First-principles data

[r²SCAN+rVV10] LiZn4AlSi6S6 (space group Cmc21, No. 36): volume = 19.7 Å³ per atom
[r²SCAN+rVV10] Ce2MnN3 (space group Immm, No. 71): volume = 13.6 Å³ per atom; vs measured: volume 13.41 Å³/atom (diffraction)
[r2SCAN meta-GGA] Hg2Nb2O7 (space group C2/c): volume = 13.7 Å³ per atom
[r2SCAN meta-GGA] La2AlRuO6 (space group P21/c, No. 14): volume = 11.8 Å³ per atom
[r²SCAN+U] Mg3V5O8 (space group R-3m): volume = 9.8 Å³ per atom
[r²SCAN+rVV10] SrNi (space group P63/mmc): volume = 28.1 Å³ per atom
[r2SCAN meta-GGA] PdPb2 (space group I4/mcm, No. 140): volume = 23.6 Å³ per atom; vs measured: volume 22.95 Å³/atom (diffraction)
[r²SCAN+U] iron(II) molybdate (space group P2/c, No. 13): volume = 11.1 Å³ per atom
[r2SCAN meta-GGA] W7Ge (space group P4/mmm, No. 123): volume = 15.7 Å³ per atom
[r²SCAN+U] Mg3W2O8(O2) (space group C2/c, No. 15): volume = 11.3 Å³ per atom
[r2SCAN meta-GGA] CuHf31N32 (space group Pm-3m, No. 221), spin-paired calculation: volume = 11.6 Å³ per atom
[DFT-LDA] SrRh6SbAs3 (space group P-6m2, No. 187): volume = 15.9 Å³ per atom
[r2SCAN meta-GGA] ThTe2 (space group P-3m1): volume = 42.2 Å³ per atom
[r²SCAN+rVV10] K3NbTeS3 (space group Pnma, No. 62): volume = 31.4 Å³ per atom
[HSEsol] Ag15MgCd8AlGe7Se32 (space group P1, No. 1): volume = 25.7 Å³ per atom
[r²SCAN+rVV10] PdTe3 (space group P-3m1, No. 164): volume = 26.1 Å³ per atom
[r2SCAN meta-GGA] LaPdAsO (space group P4/nmm, No. 129): volume = 18.8 Å³ per atom
[r2SCAN meta-GGA] Pd3SnGeSb (space group Pnma): volume = 18.9 Å³ per atom
[r2SCAN meta-GGA] SrAu2SnS4 (space group C2221, No. 20): volume = 24.7 Å³ per atom
[r²SCAN+U] FeAl(AsO4)2 (space group C2/m, No. 12): volume = 11.1 Å³ per atom
[DFT (PBEsol)] Y2NiCuC2 (space group I4/mmm, No. 139): volume = 15.2 Å³ per atom
[r²SCAN+rVV10] Pd(SeO3)2 (space group P21/c, No. 14): volume = 13.9 Å³ per atom
[r²SCAN+rVV10] Al2Cr2O9 (space group P-3m1, No. 164): volume = 16.9 Å³ per atom
[DFT (PBEsol)] BaTh(BO3)2 (space group R-3): volume = 14.8 Å³ per atom
[r2SCAN meta-GGA] Ta3Co3GaSiAs (space group P212121, No. 19): volume = 13.5 Å³ per atom
[r2SCAN meta-GGA] NdAcON (space group P4/mmm, No. 123): volume = 18.3 Å³ per atom
[r2SCAN meta-GGA] NbO(AsO4) (space group Pna21, No. 33): volume = 15.3 Å³ per atom
[r2SCAN meta-GGA] Ca3Ga (space group Pnma, No. 62): volume = 33.5 Å³ per atom
[r2SCAN meta-GGA] Sc2Hf5Ti2N10 (space group Cmcm): volume = 11.2 Å³ per atom
[r2SCAN meta-GGA] In4Hf3O12 (space group P-1, No. 2): volume = 12.3 Å³ per atom
[r2SCAN meta-GGA] Cu3MoAsSe3 (space group Imm2): volume = 21.8 Å³ per atom
[r2SCAN meta-GGA] CaB3N (space group P21/c, No. 14): volume = 10.2 Å³ per atom